First-principles data

LiScNi2O4 (P4/mmm) was studied in DFT (PBEsol) (remark: doubtful: it includes the strain energy of another functional's geometry), where its heat of formation equals -1.8 eV per atom.

Co (Fm-3m) (at 20 GPa) was studied in PET-OMat-S (machine-learned potential), where its mean atomic volume equals 10 Å3/atom. In the lab, Co (Fm-3m) at ambient pressure shows a volume of 11.13 Å³/atom (diffraction).

Within DFT (PBE), alpha-TeVO4 (+4.5% strain applied along the [100] axis) is found to have a longest V–X distance (X = first-shell neighbor) of 2.083 Å and a mean strain normal to the load axis of -0.674 %.

Within DFT (r2SCAN), EuGe2 (P6/mmm) (remark: doubtful) is found to have a D(E) averaged from about 0.2 eV below to about 0.2 eV above EF of 0.611 states/eV per atom and a spin polarisation in the vicinity of the Fermi level of 44.07 %.

Within DFT (PBE), PbSi (F-43m) is found to have a D(E) averaged from about 0.2 eV below to about 0.2 eV above EF of 0.115 states/eV per atom and an energy per atom referenced to the I-4m2 structure of -116.5 meV atom⁻¹.

Within DFT (PBE), Al4PAs3 (I-42m) is found to have an effective mass of electrons of 0.31 m₀.

In2GaAlO6 (P-6m2) (+1.6% strain applied along the [0001] axis) was studied in DFT (PBE), where its effective mass of electrons equals 0.22 m₀.

CuGaSi (P4/nmm) (-3% equibiaxial strain in (001)) was studied in DFT (PBE), where its mean atomic volume equals 16 Å3/atom.

AlN was studied in GW (G0W0 from PBE), where its calculated E_gap equals 5.6 eV. Experimentally, AlN (P63mc) has a band gap of 6.0 eV (direct).

Within DFT (r2SCAN), Sc3GaAlN5 (I4mm) is found to have a reciprocal of the direction-averaged inverse hole effective mass of 0.343 m₀.

Within DFT (PBEsol), Li6CS (P-6m2) is found to have a D(E) averaged from about 0.2 eV below to about 0.2 eV above EF of 0.105 states/eV per atom.

WTeO6 (P4/mmm) was studied in MACE-MPA-0 (machine-learned potential), where its mean atomic volume equals 14 Å3/atom.

Within DFT (PBEsol), ilmenite-type MnGeO3 (remark: doubtful: differences from other cells or methods may come from unequal k-meshes, smearings or other settings) is found to have a largest atomic spin magnetic moment of 3.954 μB. As measured, it has an ordered moment of 4.6 μB (for Mn, 4.2 K, time-of-flight neutron powder diffraction).

Within DFT (PBE), Sr2TiN2F2 (I4/mmm) (P = 10 GPa) is found to have a calculated Eg^dir of 0.446 eV.

Co3NiC2 (Pm) (+1.2% equibiaxial strain in (001)) was studied in RPBE, where its D(E) averaged from about 0.2 eV below to about 0.2 eV above EF equals 0.704 states/eV per atom, its strain energy per atom equals 2.438 meV atom⁻¹ and its average in-plane normal stress (+ tensile, − compressive) equals 3.438 GPa.

Within GW (G0W0 from PBE), KNaI2 (R-3m) (+1.5% equibiaxial strain in (0001)) is found to have a calculated E_gap of 5.8 eV.